Computed values

Compound & Symmetry & Case & Functional & Remark & Result & lab value \\
\hline
Dy2FeN3 & Immm & interstitial O & DFT (PBEsol) & 4f moments left out & binding energy of a single interstitial O atom 1.04 eV; volume change on inserting one O atom 6.2 Å³; change in the cell's net magnetic moment due to a single oxygen interstitial 0.00 Bohr magnetons & - \\
clinopyroxene MgCaGe₂O₆ & - & - & r2SCAN meta-GGA & - & EST(h⁺) 0.794 eV; self-trapped hole (STH) level above Ev 2.04 eV & - \\
A15 SnMo₃ & - & (100)-oriented surface & r2SCAN+rVV10 & - & work function 4.34 eV & - \\
Hf₄CN₃ & R3̄m, #166 & - & r2SCAN-L & - & ρ 13.37 g/cc; electronic DOS g(EF) 0.28 per eV per atom & - \\
stannite SnBeCu₂Se₄ & - & - & r2SCAN+rVV10 & - & ρ 5.58 g/cc; cohesive energy of the solid 3.77 eV atom⁻¹; electronic DOS g(EF) 0.019 per eV per atom & - \\
Y₃GeN₂ & C2/m, #12 & (111̄)-oriented surface & r2SCAN meta-GGA & - & work function 3.03 eV & - \\
trititanium pentoxide & Cmcm, #63 & (001)-oriented surface & r2SCAN meta-GGA & - & work function 2.92 eV & - \\
CaSi₂B₂O₈ & P1̄, #2 & - & r2SCAN meta-GGA & - & ρ 3.77 g/cc; decomposition energy (negative if stable) 161 meV per atom; cohesive energy of the solid 6.37 eV atom⁻¹ & CaSi2B2O8 (danburite, Pnma): density 3 g/cm³ (298 K) \\
CuLa₃O & Cmcm, #63 & (001)-oriented surface & r2SCAN meta-GGA & - & work function 2.46 eV & - \\
Y2IrAl8 & P4/mmm & (113) surface & r2SCAN meta-GGA & - & E_surf 1.47 J/m2 & - \\
ScLaSe₃ & Pnma, #62 & La-site Hf (HfLa) & the study of a defect (r2SCAN, against HSE06's band edges) & - & defect formation enthalpy at mid-gap EF under the growth conditions most favourable to the defect 1.19 eV & - \\
Ta₂Ba₃O₈ & R3̄m, #166 & - & PBEsol ΔSCF, scaled to measurement & in a strongly distorted host & est. first 4f-to-5d transition energy of Ce(III) in absorption 3.59 eV & - \\